Calculated properties

| Compound | Symmetry | System | Functional | Remark | Result | measured |
|---|---|---|---|---|---|---|
| polar orthorhombic (Pca21) ZrO2 with Y on 6.25% of the cation sites, Ge on 3.12% of the cation sites and compensating vacancies on 1.56% of the O sites | - | stress-free, one quasi-random Zr29Y2GeO63 cell | DFT-LDA | not checked against measurements | a lattice parameter 5.204 Å; b 5.034 Å; cell length c 5.055 Å | - |
| bare molybdenum(110) | - | N,N-dimethylaniline adsorbed, 1.12 nm² cell | r2SCAN+rVV10 | - | non-dissociative adsorption energy (negative if bound) -3.58 eV | - |
| hydroxylated anatase TiO₂(001) with 4.7 terminal OH/nm² | - | reaction O-H* + O-Ti(NMe2)3* → (O)2Ti(NMe2)2* + HNMe2 (later ligand exchange; following O-H* + Ti(NMe2)4 → O-Ti(NMe2)3* + HNMe2; the grafted Ti is bonded to one O of the surface), 1.28 nm² cell | r2SCAN+rVV10 | may be largely strain | length of the newly formed Ti-O bond in the product 1.89 Å | - |
| second transition state in the aqueous cleavage of the Si-O bond of Si(OH)2F-OSiH3 (a cluster model of SiO2) by HO2⁻ (keeping its O-O bond) | - | 3 further explicit waters, etchant at 1 mol/L, associative path; at this point: Si-O breaks | ωB97M-V/SMD//B3LYP-D4 | - | WBI(Si–O_leaving) 0.18; partial charge on the central Si from IAO population analysis 1.93 e; leaving O atom charge (IAO) -1.02 e | - |
| the gas-phase dissociation Ru(CO)(N2) → Ru(N2) + CO | - | - | r2SCAN-D4//ωB97X-D3(BJ) | not checked against measurements | BDE(0 K) 2.55 eV | - |
| Ag diffusion along the Σ9 (221)[11̄0] STGB in fcc Cu | - | - | RPBE | the same calculation in r2SCAN missed its lab check | energy of substitutional Ag above the most favourable Ag configuration there 0.00 eV; energy of substitutional Ag paired with an Cu-site vacancy, relative to the lowest-energy Ag state there 0.07 eV; energy difference between the Ag interstitial or interstitialcy and the most stable state of Ag there 0.77 eV | - |
| attack by HF(aq) on the SiON model cluster Si(OSiH₃)₂(NH₂)-OSiH₃ with rupture of the Si–O bond | - | 3 further explicit waters, etchant at 1 mol/L, associative path | ωB97M-V/SMD//B3LYP-D4 | this method missed its lab check | Gibbs free energy of the reactant complex relative to the separated reactants at 25 °C 22.7 kJ/mol; G(TS1) − G(separated reactants) for Si–F formation at 25 °C 27.2 kJ/mol; G_rel of the 1st intermediate (adduct, T = 25 °C, referenced to separated reactants) -28.9 kJ/mol; relative free energy of TS2 at 25 °C (Si-O bond formation, separated reactants taken as zero) -6.3 kJ/mol; ΔG(separated reactants → adduct Int2) at 25 °C -17.3 kJ/mol; free energy of the third transition state (3 hydrogen transfers) relative to the isolated reactants at 25 °C 17.4 kJ/mol | - |
| gaseous Ir(thd)(CO) | - | name: carbonyl(2,2,6,6-tetramethyl-3,5-heptanedionato)iridium | ωB97M-V//ωB97X-D3(BJ) | - | Ir 5d character of the vertically ionized orbital 76 %; Ir 6s character of the vertically ionized orbital 21 %; √⟨r²⟩ of the orbital emptied upon vertical ionization 1.3 Å | - |
| amorphous In-Ga-Zn oxide (In:Ga:Zn = 10:1:1) | - | O atom (neighbours In at 2.14 Å (which has 6 O), Zn at 2.15 Å (5 O), In at 2.17 Å (6 O), In at 2.18 Å (4 O); 2.97 Å from the defect) at an O vacancy holding one H (charge 0; as H on metal; the missing O was bonded to 4 In; nearest metals In at 1.9 Å, In at 2.3 Å, Zn at 2.6 Å, In at 2.8 Å and In at 2.9 Å) | HSE06 on r2SCAN geometries | a learned potential made the glass; it may ionize in a larger cell; this form is never the stable one in HSE06 | local s spin magnetization inside the PAW sphere 0.005 electrons; p component of the local spin magnetization in the PAW sphere 0.059 electrons | - |
| the gas-phase reaction TiCpBr3 → TiCpBr2 + Br | - | - | a collision-limit estimate on r2SCAN-D4//PBE0-D3(BJ) | not checked against measurements | maximum possible log10 k∞ at 200 °C, k∞ in s⁻¹ -17.3; maximum possible log10 k∞ at 300 °C, k∞ in s⁻¹ -11.4; maximum possible log10 k∞ at 400 °C, k∞ in s⁻¹ -7.2 | - |
| SiCl₂SiCl₃* → SiCl₃* + SiCl₂* step on the Si-terminated IrSi(011) surface, indexed with b < a < c | - | - | harmonic transition-state theory on RPBE//rev-vdW-DF2 | the barrier may be too low, as DFT didn't follow the whole path | lg(k_fwd/s⁻¹) at 200 °C 8.2; lg(k_fwd/s⁻¹) at 300 °C 9.0; lg(k_fwd/s⁻¹) at 400 °C 9.6; log10(k_rev/s⁻¹) at 300 °C, per site at unit coverages -2.4 | - |
| reaction 2 IrSi(s) + Si2Cl6(g) → 1/2 Ir4Si5(s) + 3/2 SiCl4(g) | - | - | r2SCAN+rVV10//rev-vdW-DF2 | not checked against measurements | reaction energy from total electronic energies -0.44 eV; reaction Gibbs energy at 200 °C with all gaseous species at partial pressures of 1 bar -0.66 eV; reaction Gibbs energy at 300 °C with all gaseous species at partial pressures of 1 bar -0.70 eV; reaction Gibbs energy at 400 °C with all gaseous species at partial pressures of 1 bar -0.73 eV | - |
| [CeF₂(OH)(H₂O)₂] species in an aqueous medium | - | distorted trigonal bipyramidal, doublet | ωB97M-V/SMD//B3LYP-D4 with no outer waters | - | highest occupied MO energy -7.996 eV; orbital energy of the possibly diffuse LUMO 0.405 eV; solvation energy from a continuum solvent model -260.1 kJ/mol; dipole moment μ 15.48 D | - |
| the gas-phase reaction Cu(hfac)2(PMe3) → Cu(hfac)2 + PMe3 | - | hfac: hexafluoroacetylacetonato | a collision-limit estimate on PBE0-D3(BJ) | not checked against measurements | maximum possible log10 k∞ at 200 °C, k∞ in s⁻¹ 7.8; maximum possible log10 k∞ at 300 °C, k∞ in s⁻¹ 9.5; maximum possible log10 k∞ at 400 °C, k∞ in s⁻¹ 10.8 | - |
| the gas-phase dissociative ionization e⁻ + SnHCl3 → SnHCl2⁺ + Cl + 2 e⁻ | - | - | r2SCAN-D4//ωB97X-D3(BJ) | not checked against measurements | 0 K thermochemical threshold energy 11.99 eV | - |
| one Ru atom on free-standing monolayer h-BN with a 21.8° tilt boundary of pentagons and heptagons, with B-B bonds | - | where it lands from below | r2SCAN+rVV10 | this method missed its lab check | signed height from the midplane of the layer, positive above -1.57 Å | - |
| α-AlF₃(112̄0) | - | ligand transfer F* + TiCl4 → Cl* + TiFCl3, which hands Cl to a top Al atom (originally bonded to 5 F), 1.39 nm² cell | r2SCAN+rVV10 | this method missed its lab check on barriers; a higher saddle may lie on the way; a lower path may exist | ETS relative to the separated reactants -1.22 eV; reverse activation energy from the adsorbed products 0.45 eV; overall activation energy with desorption included, taken as the largest climb from any state to a later one 1.73 eV | - |
| Li₂PtSb | F4̄3m, #216 | r2SCAN structure | r2SCAN + Boltzmann transport with a constant relaxation time | this method missed its lab check on Hall coefficients for a constant mean free path | low-field ordinary Hall constant at 295 K (positive if hole-like) 2.27 ×10⁻¹⁰ m³/C | - |
| a-GaZnO (Ga:Zn = 1:5) | - | O atom (bonded to 1 Ga and 2 Zn; 2.16 Å from the defect) at interstitial H (charge +1; as a hydroxyl; nearest metals Zn at 2.4 Å, Zn at 2.5 Å, Zn at 2.5 Å, Zn at 2.6 Å and Zn at 2.6 Å) | HSE06 on r2SCAN geometries | such values missed their lab check; a learned potential made the glass | ¹⁷O C_Q 5.42 MHz | - |
| Ta₃N₅ in the amorphous state | - | reaction Ta-N + H2O → Ta-OH + H-N of one molecule with one Ta-N bond, at one 2.09 Å bond picked as typical, with the attacked Ta bonded to 5 N, and the leaving N to 4 Ta at angles of 97°, 99° and 148° to the bond, with the molecule beside it, before it reacts | r2SCAN+rVV10 | a learned potential made the glass; other bonds change too | internuclear distance r between the attacked tantalum and the leaving nitrogen 2.13 Å; Ta–O distance (attacked atom to the molecule's O) 2.13 Å; distance d(O–H) between the molecule's O and the H being transferred 1.00 Å; d(N_leaving–H_transferred) 2.35 Å | - |
| bare m-HfO₂(1̄11) with adsorbed HBr | - | coverage 0.76 per nm², reacted: split into Br (on Hf) and H (on O), 1 Br-H bond opened | RPBE-D3//r2SCAN+rVV10 | not checked against measurements; other products may be lower | reactive adsorption energy relative to the gas-phase molecule (negative = exothermic) -1.87 eV | - |
| CH2C(O)CHC(CH2)O adsorbed on Co(0001) | - | - | rev-vdW-DF2 | this method missed its lab check | energy of formation from CH₄(g), H₂O(g) and H₂(g) 4.86 eV | - |
| TaPtTe₅ | Cmcm, #63 | r2SCAN structure, axes a < b < c | r2SCAN + Boltzmann transport with a constant relaxation time | this method missed its lab check on Hall coefficients for a constant mean free path; without dispersion, so weakly bound layers or chains may lie too far apart; so anisotropic that a polycrystal's value can lie far from the mean; numerically unsure, as it hardly conducts in one direction | low-field Hall coefficient R0 for H ∥ a at T = 295 K 24.9 ×10⁻¹⁰ m³/C; ordinary Hall effect (OHE) coefficient in a weak b-axis magnetic field at 295 K (negative for electrons) 4.58 ×10⁻¹⁰ m³/C; low-field ordinary Hall coeff. (295 K, B ∥ c, n-type negative) 2.83 ×10⁻¹⁰ m³/C; low-field ordinary Hall constant at 295 K, averaged over field directions (positive if hole-like) 10.8 ×10⁻¹⁰ m³/C | - |
| SrTl2 | P63/mmc | r2SCAN structure | HSE06 + Boltzmann transport with a constant mean free path | the same calculation in r2SCAN missed its lab check | low-field Hall coefficient R0 for H ∥ a at T = 295 K -35.3 ×10⁻¹⁰ m³/C; low-field ordinary Hall coeff. (295 K, B ∥ c, n-type negative) -15.4 ×10⁻¹⁰ m³/C; low-field ordinary Hall constant at 295 K, averaged over field directions (positive if hole-like) -28.7 ×10⁻¹⁰ m³/C | - |
| amorphous InGaZnO4 of low density (5.24 g/cm³) | - | Zn atom (bonded to 4 O; 3.17 Å from the defect) at an O vacancy holding one H (charge -1; as H on metal; the missing O was bonded to 1 In, 1 Ga and 1 Zn; nearest metals In at 1.5 Å, Ga at 1.7 Å, Zn at 1.9 Å, Zn at 3.4 Å and Zn at 3.4 Å) | r2SCAN meta-GGA | such values missed their lab check; a learned potential made the glass; metals trap two of the electrons, and in HSE06 such forms are almost never as stable as charge +1 | ⁶⁷Zn C_Q -12.6 MHz; quadrupolar asymmetry 0.88 | - |
| non-crystalline Ta₂O₅ with 4.7 surface OH groups per square nanometer | - | reaction [C2H5O]* + Hf(NMe2)4 → NMe2* + [C2H5O]Hf(NMe2)3 (Hf(NMe2)4 = tetrakis(dimethylamido)hafnium) at a full inhibitor layer of ethanol (bound by EtOH + OH* → C2H5O* + H2O; 4.7 per nm²), 1.27 nm² cell, gas at 10 Pa | transition-state theory on rev-vdW-DF2//r2SCAN+rVV10 | not checked against measurements; from a constrained structure, not a true saddle; in the adsorbed product the ligand only bridges to the surface; one patch of a glass that a learned potential made; the products lie above the transition state; the slab has a lower form; with estimated vibrations | log kb (base 10, backward reaction, s⁻¹) at 250 °C 4.5 | - |
| diffusion of the interstitial O along the Σ3 (112)[1-10] symmetric tilt grain boundary in CsCl-type NiAl | - | - | RPBE | not checked against measurements | defect segregation energy with respect to bulk NiAl (negative = bound) -0.97 eV | - |
| silicon | Fd3̄m, #227 | cleavage along a (111) plane doped with Sb at Si sites, 1.95 Sb per nm² or 1 per 4 primitive cells of the plane, neutral cell, cut between atomic planes 2.36 Å apart | r2SCAN meta-GGA | not checked against measurements | change in unrelaxed cleavage energy per Sb atom with respect to the pristine crystal -1.63 eV; σ_max of the rigid traction–separation curve 19.0 GPa; relative change in cohesive strength (peak traction) vs. the pure crystal -14.5 % | - |
| A15 Mo₃Ge | - | - | DFT (PBEsol) | - | unit-cell parameter a 4.9077 Å | a = 4.933 Å (polycrystal) |
| H-terminated Si(001)-(2×1) with a subsurface C neighbour (one atom, just below the reaction site) | - | reaction H* + H* → H2(g) (recombinative desorption) at the two atoms of one dimer (Si-H and Si-H), 2.36 nm² cell | transition-state theory on HSE06-D3(BJ)//r2SCAN+rVV10 with a CCSD(T) cluster correction | r2SCAN+rVV10 missed its lab check on barriers | log10 of the rate constant in s⁻¹ at 400 °C -7.5; log10 of the rate constant in s⁻¹ at 600 °C -2.7; log10 of the rate constant in s⁻¹ at 800 °C 0.3; log10 of the rate constant in s⁻¹ at 1000 °C 2.4 | - |
| α-quartz SiO2 | P3221 | B on Si's site next to Ge on Si's site, charge 0, spin 1/2, about C1 symmetry | PBEsol on HSE06 geometries | - | total net spin on boron atoms 0.00 electrons; total net spin on germanium atoms -0.01 electrons; total net spin on oxygen atoms 1.01 electrons; total net spin on silicon atoms 0.00 electrons | - |
| WO3 | P21/c | Fe on W's site | HSE06 hybrid DFT | this charge state isn't settled | Fe–O nearest-neighbour bond length for charge -5 1.84 Å; off-center distance of the Fe dopant, charge state -5 0.11 Å | - |